Calculated properties

## Y3Sc4AlN8 in P2, neutral Y vacancy (site 2 of 3), 32-atom cell
AK13 results
remark: doubtful: the moment doesn't fit the electron count, so bands are partly filled on this k-mesh
computed largest gap near E_F: 0.681 eV
computed energy gap between occupied and unoccupied states: 0.000 eV

## AgCuCdGeSe4 in I-4, Ga substituting for Cd, 1 in 4
HSE06 results
computed largest gap near E_F: 0.291 eV
computed energy gap between occupied and unoccupied states: 0.000 eV

## K₃InBr₄ in I4/mmm, no. 139
r2SCAN+D3(BJ)-ATM results
computed largest gap near E_F: 2.650 eV
computed energy gap between occupied and unoccupied states: 2.650 eV

## zinc-blende cadmium(II) sulfide in F4̄3m, no. 216, Fe atom occupying a Cd lattice site, substitution level 1/16
B3PW91 results
remark: doubtful
computed largest gap near E_F: 1.344 eV
observed: undoped CdS (sphalerite, F-43m): band gap 2.4 eV

## tetragonal potassium metaniobate, Ge atom occupying a Nb lattice site, substitution level 1/8
CAM-B3LYP results
remark: doubtful: the k-mesh, or the interpolation on it, may be too coarse
computed largest gap near E_F: 4.011 eV

## Mg3V2O8 in Cmce, Pb substituting for Mg (site 2 of 2), 1 in 6
HSE06 results
computed largest gap near E_F: 3.248 eV
computed energy gap between occupied and unoccupied states: 3.248 eV
observed: undoped Mg3V2O8 (Cmce): optical gap 3.85 eV (fundamental absorption boundary, optical absorption)

## Ag₂H₂OFI in P2₁, no. 4
r2SCAN results
computed largest gap near E_F: 1.622 eV
computed energy gap between occupied and unoccupied states: 1.622 eV

## BaMnS₂O₈ in R3̄, no. 148, neutral native Mn interstitial, 36-atom supercell
AK13 results
computed largest gap near E_F: 2.648 eV
computed energy gap between occupied and unoccupied states: 2.648 eV

## WMoSe4 in R3m, neutral W-on-Mo antisite, 24-atom cell
HSE06 results
computed largest gap near E_F: 1.439 eV
computed energy gap between occupied and unoccupied states: 1.439 eV
observed: Mo0.5W0.5Se2 (monolayer, P63/mmc): optical gap 1.57 eV (monolayer, 300 K, photoluminescence)

## Ga₆Al₂NP₇ in Pm, no. 6, neutral H interstitial defect, 32-atom supercell
HSE06 results
remark: doubtful: a hybrid seldom loses a moment, so this one has probably kept a false state from its start
computed largest gap near E_F: 1.215 eV
computed energy gap between occupied and unoccupied states: 0.000 eV
net spin magnetization integrated over the cell: 0.000 μB
largest atomic spin magnetic moment: 0.000 μB

## Te4O9 in R-3, Pt substituting for Te (6-fold site), 1 in 8
HSE12 results
computed largest gap near E_F: 2.420 eV
computed energy gap between occupied and unoccupied states: 0.806 eV
net spin magnetization integrated over the cell: 2 μB
largest atomic spin magnetic moment: 0.548 μB

## CrNiF₆ in R3̄, no. 148, Cl atom occupying a F lattice site, substitution level 1/24
r2SCAN+rVV10 results
computed largest gap near E_F: 1.504 eV
computed energy gap between occupied and unoccupied states: 0.189 eV

## Y₂C₃N₆ in C2/m, no. 12, Sn atom occupying an Y lattice site, substitution level 1/6
r2SCAN results
computed largest gap near E_F: 1.537 eV
computed energy gap between occupied and unoccupied states: 0.000 eV

## ordered In₀.₆₂₅Ga₀.₃₇₅P₀.₇₅Sb₀.₂₅ in Fmm2, no. 42, Mg atom occupying an In lattice site (next to 4 P), substitution level 1/10
PBEsol results
computed largest gap near E_F: 0.440 eV
computed energy gap between occupied and unoccupied states: 0.000 eV

## Ga₇PAs₅Sb in Cm, no. 8
HSE06 results
computed largest gap near E_F: 1.176 eV
computed energy gap between occupied and unoccupied states: 1.176 eV

## Sr6CSeCl6 in P4/mmm, neutral C-on-Cl antisite (site 1 of 3), 28-atom cell
PBE0 results
computed largest gap near E_F: 0.389 eV
computed energy gap between occupied and unoccupied states: 0.000 eV
net spin magnetization integrated over the cell: 3 μB
largest atomic spin magnetic moment: 0.743 μB

## V₂CdCl₆ in C2/m, no. 12, Ti atom occupying a vanadium lattice site, substitution level 1/6
DD-r2SCANH results
remark: not the ground state
computed largest gap near E_F: 3.201 eV
computed energy gap between occupied and unoccupied states: 3.201 eV
net spin magnetization integrated over the cell: 15 μB
largest atomic spin magnetic moment: 2.695 μB

## CaCu₂SiS₄ in I4̄2m, no. 121
DD-r2SCANH results
computed largest gap near E_F: 3.158 eV
computed energy gap between occupied and unoccupied states: 3.158 eV

## cubic diamond (carbon), substitutional Se atom, substitution level 1/54
HSE06 results
remark: doubtful: the moment doesn't fit the electron count, so bands are partly filled on this k-mesh
computed largest gap near E_F: 4.087 eV
computed energy gap between occupied and unoccupied states: 0.000 eV
net spin magnetization integrated over the cell: 0.987 μB
largest atomic spin magnetic moment: 0.175 μB
observed: undoped C (diamond, Fd-3m): band gap 5.3 eV (300 K)

## ordered Sr₀.₅Ca₀.₅TiO₃ in Pmc2₁, no. 26
HSE06 results
computed largest gap near E_F: 3.868 eV
computed energy gap between occupied and unoccupied states: 3.868 eV

## LiAgBi₂Se₄ in P2/m, no. 10
optB88-vdW results
computed largest gap near E_F: 0.261 eV
computed energy gap between occupied and unoccupied states: 0.261 eV

## scheelite-type yttrium vanadate, Sc atom occupying a vanadium lattice site, substitution level 1/4
HSE06 results
computed largest gap near E_F: 1.946 eV
computed energy gap between occupied and unoccupied states: 1.744 eV
net spin magnetization integrated over the cell: 2 μB
largest atomic spin magnetic moment: 0.695 μB
observed: undoped YVO4 (zircon, I41/amd): band gap 3.8 eV (single crystal, optical absorption and reflectance)

## hexagonal digallium trisulfide
r2SCAN+SOC results
computed largest gap near E_F: 2.307 eV
computed energy gap between occupied and unoccupied states: 2.307 eV
observed: Ga2S3 (Cc): band gap 3.2 eV

## In₂Ga₃AlN₆ in R3, no. 146, O atom occupying a N lattice site (site 4 of 4), substitution level 1/12
HSE06 results
computed largest gap near E_F: 1.655 eV
computed energy gap between occupied and unoccupied states: 0.000 eV

## Sc3PdAg3O8 in C2/m, neutral Sc vacancy (site 2 of 2), 30-atom cell
r2SCAN results
computed largest gap near E_F: 0.266 eV
computed energy gap between occupied and unoccupied states: 0.000 eV

## ScAsSe in Pnma, no. 62, N atom occupying a Se lattice site, substitution level 1/8
HSE06 results
computed largest gap near E_F: 0.313 eV
computed energy gap between occupied and unoccupied states: 0.000 eV

## ordered Ga₀.₅Al₀.₅Te in P6̄m2, no. 187, Si atom occupying a Ga lattice site, substitution level 1/8
HSE06+D3(BJ) results
computed largest gap near E_F: 0.747 eV
computed energy gap between occupied and unoccupied states: 0.000 eV

## trirutile Ta₂VO₆, Te atom occupying a Ta lattice site, 25% Te substitution
PBEsol results
remark: not the ground state
computed largest gap near E_F: 1.180 eV
computed energy gap between occupied and unoccupied states: 0.000 eV

## pyrochlore lanthanum stannate, Si atom occupying a Sn lattice site, substitution level 1/8
HSE06 results
computed largest gap near E_F: 4.435 eV
computed energy gap between occupied and unoccupied states: 4.435 eV
observed: undoped La2Sn2O7 (pyrochlore, Fd-3m): band gap 4.5 eV

## ordered GaSe₀.₂₅S₀.₇₅ in P6̄m2, no. 187
MS1 results
computed largest gap near E_F: 1.814 eV
computed energy gap between occupied and unoccupied states: 1.814 eV

## La₂YScO₆ in R3, no. 146, Sr atom occupying a La lattice site (site 2 of 2), substitution level 1/6
optPBE-vdW results
computed largest gap near E_F: 4.033 eV
computed energy gap between occupied and unoccupied states: 0.000 eV

## Ag₂CdSnS₃Se in Cm, no. 8, Mg atom occupying an Ag lattice site, substitution level 1/8
r2SCAN+rVV10 results
remark: doubtful
computed largest gap near E_F: 0.457 eV